r²SCAN gives YCoGa5 (P4/mmm, No. 123) (at 3 GPa) a calculated band gap of 0.00 eV. When YCoGa5 (P4/mmm) at ambient pressure is measured, the band gap is 0 eV (a metal, no gap). TASK predicts that GaAl2As3 (I-4m2, No. 119) (+2% strain along [001], no Poisson relaxation) has a calculated band gap of 2.34 eV. PBE+D3(BJ) gives MgI2 (R-3m) (+3% biaxial strain in the (0001) plane) a calculated band gap of 3.05 eV. HSE06@PBE predicts that Na2NbNO6 (R32, No. 155) (at 5 GPa) has a calculated band gap of 3.21 eV.